Calculated properties

monoclinic Cu₃Ni₃Sn₂ (space group Pm), under uniaxial strain of -3% in the [100] direction; DFT (LDA); mean atomic volume: 12.5 Å³ per atom
Cd2SeTe (space group P3m1); RPBE+D3+SOC; mean atomic volume: 32.5 Å³ per atom
rock-salt yttrium nitride, under uniaxial strain of -1.5% in the [110] direction; DFT-PBE; mean atomic volume: 14.5 Å³ per atom [experiment: unstrained YN (Fm-3m): volume 14.50 Å³/atom (diffraction)]
Ti5Pt3Si8 (space group Pm); rev-vdW-DF2; mean atomic volume: 15.0 Å³ per atom
orthorhombic CrF₇Na₂Pd (space group Imma); PBE+U; mean atomic volume: 14.0 Å³ per atom
1T-hafnium disulfide (space group P-3m1); PBE+D3(BJ); mean atomic volume: 21.6 Å³ per atom
trigonal Ga₂NP (space group P3m1), (0001) biaxial strain, ε = -1.5%; DFT-PBEsol; mean atomic volume: 15.1 Å³ per atom
tetragonal AgReS₄ (space group I4₁/amd); SCAN; mean atomic volume: 25.5 Å³ per atom
TaPb2CGe2 (space group P3m1); PET-OMAD-S (machine-learned potential) (remark: doubtful: it relaxed to a cell whose proportions differ from the given one's by over 8%); mean atomic volume: 21.5 Å³ per atom
orthorhombic CGeSi (space group Imm2); DFT-PBEsol; mean atomic volume: 14.1 Å³ per atom
SrTiO3 (space group Imma), -2.4% biaxial strain in the (001) plane; DFT-PBE; mean atomic volume: 11.8 Å³ per atom [experiment: unstrained SrTiO3 (Pm-3m): volume 11.85 Å³/atom (diffraction)]
sinoite (disilicon dinitride oxide); PET-OMAD-S+D3(BJ) (machine-learned potential); mean atomic volume: 11.8 Å³ per atom [experiment: volume 11.81 Å³/atom (diffraction)]
GeSi5 (space group Pmma), -2.4% uniaxial strain along [010]; DFT-PBE; mean atomic volume: 20.6 Å³ per atom
hexagonal iron arsenide (space group P6₃/mmc), initially P63/mmc; PET-OMat-S (machine-learned potential); mean atomic volume: 14.2 Å³ per atom [experiment: FeAs (Pnma): volume 13.82 Å³/atom (diffraction)]
Sn6C5Ge (space group P3m1), at 8 GPa; PET-OMat-S (machine-learned potential); mean atomic volume: 16.9 Å³ per atom
cubic IrPtSi (space group F-43m); DFT-PBEsol; mean atomic volume: 14.9 Å³ per atom
hexagonal HfMo₂NbS₈ (space group P-6m2); PBE+D3(BJ); mean atomic volume: 18.6 Å³ per atom
orthorhombic BaCdOS (space group Cmcm); MACE-MPA-0 (machine-learned potential); mean atomic volume: 22.5 Å³ per atom
D019 Ti3Ga (space group P63/mmc), +0.75% biaxial strain in the (0001) plane; DFT-r2SCAN; mean atomic volume: 16.3 Å³ per atom [experiment: unstrained Ti3Ga (P63/mmc): volume 16.54 Å³/atom (diffraction)]
tetragonal AlGaP₂ (space group P-4m2); DFT-PBEsol; mean atomic volume: 20.3 Å³ per atom
TaNbN2 (space group P-6), +1% uniaxial strain along [0001]; DFT-PBEsol; mean atomic volume: 11.3 Å³ per atom
CeCuBi (space group F-43m); PET-OMat-S (machine-learned potential); mean atomic volume: 25.9 Å³ per atom
zinc-blende aluminum nitride; DFT (LDA); mean atomic volume: 10.3 Å³ per atom [experiment: AlN (P63mc): volume 10.43 Å³/atom (diffraction)]
cubic SiSn (space group Fm-3m); GFN1-xTB (tight binding); mean atomic volume: 19.6 Å³ per atom